According to OFR2, rhombohedral germanium telluride has a G_iso of 30.1 GPa, an isotropic Young's modulus of 72.0 GPa, an isotropic Poisson ratio ν of 0.194, an elastic modulus C11 of 104 GPa, an elastic modulus C12 of 19.9 GPa and an elastic modulus C13 of 22.1 GPa. In the lab, it shows a shear modulus of 20 GPa (resonant ultrasound spectroscopy at room temperature), a Young's modulus of 50.9 GPa (resonant ultrasound spectroscopy at room temperature) and a Poisson's ratio of 0.27 (resonant ultrasound spectroscopy at room temperature). According to r²SCAN, the 193Ir nuclear gamma resonance (NGR) spectrum of double perovskite Sr₂CuIrO₆ has a quadrupole splitting (QS) at the Ir site of -1.09 mm/s, an EFG tensor eigenvalue V_zz for Ir of -7.04 ×10²¹ V/m² and an asymmetry parameter η of the Ir EFG tensor of 0.12. At the r²SCAN level, the 197Au Mössbauer spectrum of La2CuAu (space group Pmc21) shows a quadrupole splitting (QS) at the Au site of -2.77 mm/s, an EFG tensor eigenvalue V_zz for Au of -25.3 ×10²¹ V/m² and an asymmetry parameter η of the Au EFG tensor of 0.44. At the r²SCAN level, MgHgP₂O₇ (space group P1̄, No. 2) shows an EFG tensor eigenvalue V_zz for Hg of 31.3 ×10²¹ V/m² and an asymmetry parameter η of the Hg EFG tensor of 0.53.